First-principles data

HSE06 run on ordered In0.5Ga0.5N (Pna21) finished: computed Eg^dir = 1.72 eV [experiment: In0.5Ga0.5N (alloy, wurtzite, P63mc): band gap = 1.75 eV (film, 295 K, optical absorption)]
HSE06 run on Fe2MgO6Ru (R3) finished: computed Eg^dir = 1.62 eV
HSE06 run on CaMnP2Zn (P21/m) finished: computed Eg^dir = 1.42 eV
r²SCANh run on O4ThV (I41/amd) finished: computed Eg^dir = 1.75 eV, ρ_calc = 6.61 g/cc, energy above the convex hull of competing phases = 28 meV atom⁻¹